| crystal | space group | system | method | volume [Å³/atom] | lab value |
|---|---|---|---|---|---|
| ordered AlTe0.25Se0.5S0.25 | P3m1, No. 156 | - | PBE+D3(BJ) | 25.2 | - |
| CdZnAsCl | R3m, No. 160 | at 2 GPa | DFT-PBEsol | 24.0 | - |
| NaBiO2 | C2/c, No. 15 | +0.75% uniaxial strain along [001] | DFT-PBE | 16.1 | unstrained NaBiO2 (C2/c): volume 15.60 Å³/atom (diffraction) |
| Cd2TiGeO6 | R3, No. 146 | -2% biaxial strain in the (0001) plane | DFT-PBE | 11.8 | - |
| CuZn4O5 | Imm2, No. 44 | - | MACE-MPA-0 (machine-learned potential) | 12.4 | - |
| FePtNi2 | P-6m2, No. 187 | +1.2% uniaxial strain along [1-100] | DFT-PBE | 12.7 | - |
| LiNbS3 | R3c, No. 161 | - | DFT-PBE | 19.6 | - |
| ordered W0.5Mo0.5S1.5Se0.5 | P3m1, No. 156 | -2.4% uniaxial strain along [0001] | GFN1-xTB (tight binding) | 17.4 | - |
| Pd6GeSi2 | P-62m, No. 189 | - | DFT-PBEsol | 14.2 | - |
| Co2AgCu2 | R-3m, No. 166 | +2.4% biaxial strain in the (0001) plane | EAM (force field) | 13.3 | - |
| ordered WNbSe3.5Te0.5 | Pm, No. 6 | -1.5% biaxial strain in the (001) plane | PBE+D3(BJ) | 20.5 | - |
| ordered Ta0.5Nb0.5C | P-3m1, No. 164 | - | DFT-PBEsol | 11.6 | - |
| ordered Hf0.25Ti0.75O2 | Cmmm, No. 65 | +1.5% biaxial strain in the (100) plane | DFT-PBEsol | 11.2 | - |
| Hf2MoN3 | P-3m1, No. 164 | - | DFT-PBE | 11.2 | - |
| L10 NiFe | P4/mmm, No. 123 | -0.75% biaxial strain in the (001) plane | PET-OMat-S (machine-learned potential) | 11.1 | unstrained NiFe (P4/mmm): volume 11.49 Å³/atom (diffraction) |
| ScYGa2O6 | R32, No. 155 | at 4.5 GPa | DFT-PBEsol | 10.4 | - |
| PbGe3 | P63mc, No. 186 | - | PET-OMat-S (machine-learned potential) | 28.7 | - |
| As3Sb | Pm | - | PET-OMAD-S+D3(BJ) (machine-learned potential) | 21.9 | - |
| NaTaO3 | R3c | - | DFT-PBEsol | 11.9 | NaTaO3 (Pnma): volume 12.54 Å³/atom (diffraction) |
| 2H-SiC | P63mc | -0.75% biaxial strain in the (10-10) plane | CHGNet 0.3.0 (machine-learned potential) | 10.4 | unstrained SiC (P63mc): volume 10.34 Å³/atom (diffraction) |
| Co3Ni3Sn4S4 | Cm, No. 8 | +1.6% biaxial strain in the (001) plane | PET-OMat-S (machine-learned potential) | 16.4 | - |
| ordered InGa0.5Al0.5O3 | Cm, No. 8 | -0.8% uniaxial strain along [010] | DFT-PBE | 12.2 | - |
| Ni6BSn2 | P-62m, No. 189 | - | DFT-r2SCAN | 12.3 | - |
| Ta3W2C5 | Immm, No. 71 | +0.5% biaxial strain in the (001) plane | MACE-MPA-0 (machine-learned potential) | 11.0 | - |